First-principles data

AlH3Li4O2 (R-3m); r2SCAN+D4; volume 8.0 Å³/atom
BrHSi (Pnma); r2SCAN+rVV10; volume 21.5 Å³/atom
ZrGe2 (Cmcm); r2SCAN; volume 18.3 Å³/atom [measured: volume 17.78 Å³/atom (diffraction)]
LiLuPd2 (P4/mmm); r2SCAN; volume 16.7 Å³/atom